Computed values

crystal  symmetry  case  method  remark  result  measured
ordered CdSe0.5Te0.5  #156  (11-20) facet, 8.9 Å slab  r2SCAN meta-GGA  -  surface formation energy 0.2 J/m2  -
AuNiSn  #139  (001) facet, 12.5 Å slab  r2SCAN meta-GGA  -  ⟨dNN⟩ 2.662 angstrom; film thickness t from the outermost nuclear positions 9.904 angstrom; minimum atomic pair distance r_min 2.627 angstrom  -
Li2VMoO4  P-1  -  LDA+U  -  average DOS within approximately ±0.4 eV of the Fermi level 0.397 states/eV per atom  -
Al2GeSiO7  #8  (010) facet, 11.8 Å slab  rigid-ion Morse (force field)  -  surface formation energy 2.5 J/m2  -
CdHgZnTe3  #8  (010) facet, 9.2 Å slab  DFT (PBE)  -  VBM depth below vacuum 5.2 eV  -
Cr  #229  -  WC  doubtful  average DOS within approximately ±0.4 eV of the Fermi level 0.734 states/eV per atom  -
ordered Al0.125In0.375Ga0.5Sb  #8  -  revPBE  doubtful: it includes the strain energy of another functional's geometry  InGaSb2–AlGaSb2 mixing energy (Cm endmembers as reference) 4.187 meV atom⁻¹  -
vacancy-ordered double perovskite Rb2HfCl6  #225  -  DFT-LDA  doubtful: it includes the strain energy of another functional's geometry  formation energy from the elements -2.1 eV/atom  -
β-K2CO3  -  neutral V_{O} (site 2 of 2), 36-atom host supercell, chemical potentials taken from the elemental phases  r²SCAN+D4  doubtful: it includes the strain energy of another functional's geometry  formation energy 4.9 eV  -
ThS  Fm-3m  (110) surface, 8.0 Å film  r²SCAN+SOC  -  vacuum work function 3.1 eV  ThS (Fm-3m): work function = 3.4 eV (Richardson value, A = 100 A/cm2K2, thermionic emission)
AlB2-type HfB2  #191  (11-20) facet, 4.7 Å slab  DFT (PBEsol)  -  average DOS within approximately ±0.2 eV of the Fermi level 0.378 states/eV per atom  -
SrGaAl  #187  (11-20) facet, 10.9 Å slab  DFT (PBEsol)  -  ⟨dNN⟩ 2.829 angstrom; film thickness t from the outermost nuclear positions 8.956 angstrom; minimum atomic pair distance r_min 2.512 angstrom  -
cinnabar HgTe  #152  (10-10) facet, 10.4 Å slab  PBE+D3(BJ)  -  VBM depth below vacuum 4.8 eV  HgTe (F-43m): ionisation energy = 5.5 eV (photoelectric threshold)
ordered W0.5Mo0.5SSe  #187  -  HSEsol  -  theoretical largest gap near EF 0.907 eV; theoretical HOMO-LUMO energy gap ΔEHL 0.907 eV  W0.5Mo0.5SSe (alloy, P63/mmc): optical gap = 1.74 eV (nanostructure, UV-Vis absorbance)
Mg3HgZn4S8  R3m  -  DFT (PBEsol)  -  theoretical band gap 1.8 eV  -
MnZnS2  #156  (11-20) facet, 5.8 Å slab  DFT-LDA  not the ground state  VBM depth below vacuum 5.0 eV  -